We ran DFT-HSE06 on rhombohedral CdCrF₆ in R3̄ (using the ZnCrF₆ cell parameters) and found that its net magnetic moment is 0.25 μB per atom.
In the lab, Mn2CoAl (F-43m) shows a net moment of 0.482 μB/atom (on a polycrystal). When cubic Mn₂CoAl in F4̄3m (ε_biax = -3% in the (110) plane) is calculated with r2SCAN+rVV10 (remark: doubtful: the run may have ended in a false, metastable or unconverged electronic or spin state), the net magnetic moment is 2.00 μB per atom.
We ran r2SCAN+SOC on tetragonal Cs₂MoCl₄Br₂ in I4/mmm and found that its net magnetic moment is 0.22 μB per atom.
In experiments on unstrained FePd (disordered fcc, Fm-3m), the saturation moment per atom is 1.5 μB (298 K, atomically disordered). When FePd in I41/amd (+1% biaxial strain in the (001) plane, other dimensions held) is calculated with LAK, the net magnetic moment is 1.75 μB per atom.
When rhombohedral Mo₂Mn₃Si in R3̄m (using the Nb₂Mn₃Si cell parameters) is calculated with PBEsol+SOC, the net magnetic moment is 0.77 μB per atom.
We ran DFT-PBEsol on orthorhombic V₂CrCo₆Al₃ in Immm and found that its net magnetic moment is 0.58 μB per atom.
We ran PBEsol+U on orthorhombic Rb₂VCl₃F in Immm (uniaxial [001] strain of +2.4%) (remark: not the ground state) and found that its net magnetic moment is 0.43 μB per atom.
When rhombohedral PrNiO₃ in R3̄c is calculated with DFT-HSE06, the net magnetic moment is 0.60 μB per atom.